Task: estimate the PW91 result for a (100) film of TiO2 (about 12 Å thick, with Se for the outermost O).
Answer: electron affinity (EA) 5.41 eV

Task: estimate the GGA-PBEsol result for the (11-20) surface of w-BN (space group P63mc) (5.1 Å film).
Answer: electron affinity (EA) 2.78 eV
Measurements on BN (cubic, F-43m) find an electron affinity of -0.3 eV.

Task: estimate the PET-OMat-S+D3(BJ) (machine-learned potential) result for the neutral N vacancy (next to 2 In and 4 Sc) in YSc3InN5 (space group Cm) (30 atoms per supercell, pure elements as reference).
Answer: formation energy E_f 2.58 eV

Task: estimate the GGA-PBE result for PtPdAuIn (space group Pmm2).
Answer: density of states N(E) averaged over approximately E_F ± 0.2 eV 0.288 states/eV per atom, mean Fermi speed 8.303 10⁵ m/s, G_H 39.61 GPa, Hill Young's modulus E_H 109.3 GPa, ν_VRH 0.380 and aggregate compressional wave velocity V_P 3.718 km/s

Task: estimate the GGA-PBEsol result for CuPt-ordered InAs0.5Sb0.5.
Answer: cell volume per atom 31.4 Å^3/atom

Q: What does r2SCAN meta-GGA give for the (001) surface of CrB-type NbB (space group Cmcm) (9.5 Å film)?
A: The surface energy σ is 3.32 J/m².

Task: estimate the r2SCAN meta-GGA result for Hf3Ti3Mo2N4 (space group C2).
Answer: density of states N(E) averaged over approximately E_F ± 0.4 eV 0.542 states/eV per atom and mixing energy relative to Ti3MoN2 and Hf3MoN2 in the Imm2 structure 8.202 meV atom⁻¹

Q: What does HSE06@PBE give for a monoclinic indium niobate(001) slab (5.2 Å thick)?
A: The IP is 8.21 eV.

Task: estimate the GGA-PBE result for H substituting for O (site 2 of 5) in W3ReO12 (space group P4/mmm) (1 in 24).
Answer: density of states N(E) averaged over approximately E_F ± 0.4 eV 0.152 states/eV per atom

Task: estimate the HSE06+D4 result for Hg2ZnS2Se (space group P3m1).
Answer: calculated smallest valence-to-conduction band gap at the same k-point 0.430 eV

Q: What does revPBE give for RhCo (space group P-6m2) (remark: doubtful: it includes the strain energy of another functional's geometry)?
A: The formation energy is 0.03 eV per atom.

Q: What does PET-OMat-S+D3(BJ) (machine-learned potential) give for ordered SnS0.5Se1.5 (space group P21/m)?
A: The bulk modulus B is 37 GPa.

Q: What does PBE+D3(BJ) give for CdI2-type magnesium iodide?
A: The cell parameter a is 4.124 angstrom, the lattice constant c is 6.825 angstrom, the crystallographic density D_x is 4.595 g/cm³, the mean nearest-neighbor separation is 2.912 angstrom and the average layer spacing d_avg is 6.825 angstrom.
As measured, it has a = 4.14 Å (CdI2 type) and a density of 4.43 g/cm³ (298 K).

Q: What does DFT-LDA give for hcp calcium?
A: The cell volume per atom is 37.7 Å^3/atom.
Experiment gives Ca (Fm-3m) a volume of 43.93 Å³/atom (298 K, diffraction).

Task: estimate the GGA-PBE result for the neutral Cd vacancy in ordered Cd0.5Mg0.5S (space group P3m1) (36 atoms per supercell).
Answer: net magnetic moment of the simulation cell (spin only) 1.984 Bohr magnetons and maximum atom-resolved spin moment 0.239 Bohr magnetons

Task: estimate the HSE06 hybrid DFT result for a (001)-oriented surface of calcium molybdate (CaMoO4) (space group I41/a) (11.1 Å thick).
Answer: electron affinity (EA) 3.63 eV